Crystal; Space group; System; expt.; Theory; Remark; Result
SF8; R-3, no. 148; -; -; r²SCAN+rVV10; -; "density 2.64 g/cm³; energy above competing phases 10 meV/atom; cohesive energy 2.67 eV/atom"
WCu4O5; I-4, no. 82; (100) surface plane, on: cation; -; r²SCAN+U+rVV10; -; adsorption energy of O on a metal or metalloid ion 0.88 eV
Ni3SnGe; R-3m; -; -; r2SCAN; -; energy of formation -0.22 eV per atom
Ag20Co27Ge25Si; P-62m, no. 189; -; -; r2SCAN; -; calculated band gap 0.00 eV
GaTi2Hf; P-3m1, no. 164; -; -; r2SCAN; -; calculated band gap 0.00 eV
WTaHf3Si3N; P-31m, no. 162; (10-10) surface plane; -; PBEsol; -; work function 4.74 eV
IrRu3; P6_3/mmc, no. 194; (0001) surface plane; -; r2SCAN; on (0001), O next to Ru, H to Ir; "barrier to splitting gaseous H2O in r2SCAN 0.22 eV; barrier to splitting adsorbed H2O in r2SCAN 0.77 eV; transition-state energy for splitting H2O in r2SCAN 0.22 eV; energy of H2O's fragments side by side in r2SCAN -1.19 eV"
Ti13C12Bi; P3m1; -; -; r2SCAN; -; "density 5.69 g/cm³; energy above competing phases 36 meV/atom; cohesive energy 6.85 eV/atom; states at Fermi level 0.15 per eV per atom"
PtSi2; Pnnm, no. 58; -; -; r2SCAN; -; "shear modulus 79 GPa; Young's modulus 203 GPa"
Sn26Ni27Zr26Sb; F-43m, no. 216; -; -; r2SCAN; -; bulk modulus 129 GPa
Lu3Ba4LiH6O6; Im-3m, no. 229; -; -; r2SCAN; -; bulk modulus 87 GPa
Sn3Ge19Si4; C2, no. 5; -; -; r²SCAN+rVV10; -; volume 23.4 Å³ per atom
BiK3O; P1, no. 1; -; -; r2SCAN; -; energy of formation -0.95 eV per atom
Zn4CrN4S; I-4; -; -; HSE06; -; calculated band gap 2.14 eV
Ga4Rh8Sc3Ca; Pm-3m, no. 221; (210) surface plane; -; r2SCAN; -; surface energy 1.76 J/m²
RuNbTa2; Fm-3m, no. 225; (211) surface plane; -; r2SCAN; -; surface energy 2.96 J/m²
SiTeS; P2_1/c, no. 14; -; -; r2SCAN; -; electronic permittivity by r2SCAN 6.08
TaThN3; Pnma, no. 62; -; -; r2SCAN; -; "density 11.54 g/cm³; energy above competing phases -174 meV/atom; cohesive energy 7.36 eV/atom"
Al2W4Ti5B4C5; P6_3/mmc, no. 194; -; -; r2SCAN; -; bulk modulus 249 GPa
Mo3Ba4O10; I4/mmm, no. 139; -; -; r2SCAN; -; volume 14.3 Å³ per atom
ThNa2Cl6; P4_2/mnm, no. 136; -; -; r²SCAN+rVV10; -; net moment 0.00 μB per atom
Mn3FeGe2; Ibam; (011) surface; -; r2SCAN; -; surface energy 1.21 J/m²
Li6Zn3N4; P-3m1; elements: metals; -; r2SCAN; -; energy of the cheapest swap of two unlike atoms 0.37 eV
Ca23GeSb8B8O24; P3, no. 143; (10-11) surface plane; -; r2SCAN; -; surface energy 0.93 J/m²
SbF3; Ama2, no. 40; -; volume 16.76 Å³/atom (diffraction); optB86b-vdW; -; volume 16.0 Å³ per atom
Zr8Si2C7; P-3m1, no. 164; (01-16) surface plane; -; r2SCAN; -; surface energy 1.55 J/m²
Pd5Y2Si2; P4/mmm, no. 123; (102) surface plane; -; r2SCAN; -; surface energy 1.58 J/m²
Cu2SiF6; Pa-3, no. 205; -; -; r²SCAN+U; -; energy of formation -2.41 eV per atom
Au3IrSb4P8F48; P-1; -; -; HSE06+D3; -; net moment 0.00 μB per atom
W4VMnSe12; P-6, no. 174; -; -; r²SCAN+rVV10; -; "shear modulus 32 GPa; Young's modulus 78 GPa"
AlBeBa2O3N; C2/m, no. 12; -; -; r²SCAN+rVV10; -; "density 5.39 g/cm³; energy above competing phases 41 meV/atom; cohesive energy 5.76 eV/atom"
TaHfTh2ON5; Pc, no. 7; (010) surface plane; -; r2SCAN; -; ionization potential 4.97 eV